Formula & Symmetry & Case & Functional & Result & expt. \\
\hline
ScK$_2$Cl$_5$ & No. 123 & - & WC & atomic volume 30.7 Å³/atom & - \\
NbW$_4$C$_5$ & No. 38 & - & PET-OMAD-S (machine-learned potential) & bulk modulus 342 GPa & - \\
NbLi$_3$O$_4$ & No. 139 & (110) in-plane biaxial strain of +0.75% & DFT-LDA & atomic volume 8.6 Å³/atom & unstrained NbLi3O4 (C2/m): volume = 9.48 Å³/atom (300 K, diffraction) \\
TiNbRu4Al2 & Pmm2 & - & SevenNet-l3i5 (machine-learned potential) & bulk modulus 196 GPa & - \\